compound  symmetry  case  theory  remark  atomic volume [Å3/atom]  expt.
Sn2Ti2S5Te3  Pm, #6  -  PBE+D3(BJ)  -  23.7  -
CuAg5Ge2  Pm, #6  -  PET-MAD-S 1.6 (machine-learned potential)  -  16.6  -
pyrochlore Ti2La2O7  Fd-3m, #227  -  r2SCAN meta-GGA  -  12.9  Ti2La2O7 (P21): volume 12.65 Å³/atom (diffraction)
Si2CGe  R3m, #160  -  r2SCAN meta-GGA  -  15.2  -
zinc-blende HgSe  F-43m  +1.5% biaxial strain in the (001) plane  r2SCAN+SOC  -  29.4  unstrained HgSe (F-43m): volume 27.98 Å³/atom (diffraction)
Fe2CoPt  Cmcm  -  DFT (PBEsol)  -  12.2  -
MoZrSe3Te  P3m1, #156  (0001) in-plane biaxial strain of -1.6%  optB88-vdW  -  24.4  -
diamond-cubic Ge  Fd-3m  -  r2SCAN meta-GGA  -  22.9  volume 22.64 Å³/atom (298 K, diffraction)
MnCl2  C2/m, #12  (001) in-plane biaxial strain of -1%  rev-vdW-DF2  -  22.0  -
Ni6SiS2  I4mm, #107  -  PET-OMat-S (machine-learned potential)  -  12.2  -
AlMo4Se8  F-43m, #216  -  PET-OMat-S (machine-learned potential)  -  20.8  -
As2P5Br3  Cm  -  PBE+D3(BJ)  -  22.2  -
rock-salt YAs  Fm-3m  -  PET-OMAD-S (machine-learned potential)  -  23.8  volume 24.21 Å³/atom (diffraction)
VCsBr3  P63/mmc, #194  (10-10) in-plane biaxial strain of +1.5%  SevenNet-l3i5 (machine-learned potential)  not the ground state  35.0  unstrained VCsBr3 (P63/mmc): volume 31.36 Å³/atom (diffraction)
AlB5P6  Amm2, #38  -  GFN1-xTB (tight binding)  -  17.6  -
Nb2O5  Pbam, #55  -  SevenNet-l3i5+D3(BJ) (machine-learned potential)  -  17.4  Nb2O5 (C2/c): volume 11.91 Å³/atom (diffraction)
NiFeRu2  C2/m, #12  (001) in-plane biaxial strain of +2.4%  DFT (PBEsol)  -  12.5  -
orthorhombic RuSrO3  -  -1% [001] uniaxial strain  SevenNet-l3i5 (machine-learned potential)  -  12.6  unstrained RuSrO3 (Pnma): volume 12.08 Å³/atom (diffraction)
Li2TaVN4  C2/m  -  MACE-MPA-0 (machine-learned potential)  -  9.9  -
MnFeNiO4  Imma  at 2.5 GPa  CHGNet 0.3.0 (machine-learned potential)  -  10.6  -
Ti3Sr2BaO9  P-3m1, #164  (0001) in-plane biaxial strain of -1%  MACE-MPA-0 (machine-learned potential)  -  12.4  -
Ge2Si3  R-3m, #166  (11-20) in-plane biaxial strain of +1.5%  DFT (PBE)  -  22.2  -
c-In2O3  -  -  SevenNet-0 (machine-learned potential)  -  13.7  volume 12.94 Å³/atom (diffraction)
Bi2Hg3S2Cl8  C2/m, #12  -  r2SCAN+rVV10  -  26.5  volume 26.40 Å³/atom (293 K, diffraction)
1T-SnSe2  P-3m1, #164  -2.25% [0001] uniaxial strain  r2SCAN+rVV10  -  25.9  unstrained SnSe2 (P-3m1): volume 25.64 Å³/atom (diffraction)
AuPtCs2O6  Fm-3m, #225  P = 5 GPa  DFT (PBE)  -  14.5  -
Zr5HfO6  P-6, #174  -  PET-OMat-S (machine-learned potential)  -  12.8  -
akimotoite (MgSiO3)  -  -  DFT-LDA  -  8.6  volume 8.75 Å³/atom (diffraction)
ZnCdTe2  P3m1, #156  -  bond-order (force field)  -  30.7  -
stage-2 LiC12  -  -  GFN1-xTB (tight binding)  -  8.5  -
skutterudite RhSb3  -  -  revTPSS  -  24.7  volume 24.59 Å³/atom (diffraction)
Mn9V3O16  C2, #5  -  PBE+U  -  11.9  -